Calculated properties

formula & space group & system & method & remark & highest zone-center phonon frequency [cm-1] & expt. \\
\hline
Au$_{3}$InSnBi & R3 & - & PET-OMAD-S (machine-learned potential) & without LO-TO splitting & 154 & - \\
Zr$_{6}$CSb & R$\bar{3}$ & - & MACE-MPA-0 (machine-learned potential) & without LO-TO splitting & 484 & - \\
LiPdP & F$\bar{4}$3m & - & MACE-MPA-0 (machine-learned potential) & without LO-TO splitting & 297 & - \\
As$_{2}$Se$_{3}$ & C2/m & +1.5% [100] uniaxial strain & PET-OMat-S+D3(BJ) (machine-learned potential) & without LO-TO splitting & 246 & - \\
MgPd$_{3}$Au$_{2}$ & P$\bar{3}$m1 & - & PET-OMat-S (machine-learned potential) & without LO-TO splitting & 227 & - \\
wurtzite InN & P63mc & +4.5% shear strain between [1-100] and [0001] & DFT (PBEsol) & without LO-TO splitting & 559 & InN (F-43m): highest zone-centre phonon 457 cm⁻¹ (film, Raman scattering) \\
ordered ZnS$_{0.75}$Se$_{0.25}$ & Pmm2 & - & SOGGA & without LO-TO splitting & 332 & - \\
SrAs$_{3}$ & C2/m & at the lattice parameters of BaAs$_{3}$ & DFT (r2SCAN) & without LO-TO splitting & 237 & - \\
VW$_{2}$ & I4/mmm & [001]–[110] shear strain: +3% & DFT (r2SCAN) & without LO-TO splitting & 314 & - \\
InGa5Bi6 & P3m1 & -1% biaxial strain in the (0001) plane & DFT (PBEsol) & without LO-TO splitting & 177 & - \\
ZnSnSb2 & I-42d & +1.2% biaxial strain in the (001) plane & PET-OMAD-S (machine-learned potential) & without LO-TO splitting & 197 & - \\
CsRb$_{3}$K$_{2}$As$_{2}$ & P3m1 & -1% [0001] uniaxial strain & DFT (PBEsol) & without LO-TO splitting & 125 & - \\
AgO$_3$Se & P2$_1$/m & - & MACE-MPA-0 (machine-learned potential) & without LO-TO splitting & 776 & - \\
BaHBrCl & Pm & (001) plane strained biaxially by +1%, remaining dimensions unchanged & r²SCAN+D4 & without LO-TO splitting & 4341 & - \\
Sc$_{3}$In$_{2}$Al$_{2}$N$_{7}$ & R$\bar{3}$m & under biaxial strain of -2% in the (0001) plane & DFT (r2SCAN) & without LO-TO splitting & 743 & - \\
LuAlWO$_{6}$ & P312 & - & PET-OMAD-S+D3(BJ) (machine-learned potential) & without LO-TO splitting & 801 & - \\
Ta$_{2}$Se & P4/nmm & uniaxial ε_[110] = -2.4%, ε$_{⊥}$ = 0 & r²SCAN+D3(BJ) & without LO-TO splitting & 220 & - \\
ScCo2Pb & Fm-3m & - & DFT (PBEsol) & without LO-TO splitting & 244 & - \\
wurtzite MgSe & P6$_{3}$mc & under biaxial strain of -1.5% in the (10$\bar{1}$0) plane & DFT (PBEsol) & without LO-TO splitting & 290 & - \\
RbAlIn$_{2}$I$_{6}$ & R3 & - & hybrid DFT (HSE06) & without LO-TO splitting & 218 & - \\
Sr$_{2}$Rh$_{3}$Al & R$\bar{3}$m & - & PET-OMat-S (machine-learned potential) & without LO-TO splitting & 256 & - \\
NaBeAs & P$\bar{6}$m2 & - & PET-OMat-S+D3(BJ) (machine-learned potential) & without LO-TO splitting & 601 & - \\
ZnTeO$_{4}$ & P2/c & pressure: 12 GPa & DFT (r2SCAN) & without LO-TO splitting & 846 & - \\
Mo$_{3}$Co$_{2}$Ni & P$\bar{6}$m2 & - & DFT (r2SCAN) & without LO-TO splitting & 234 & - \\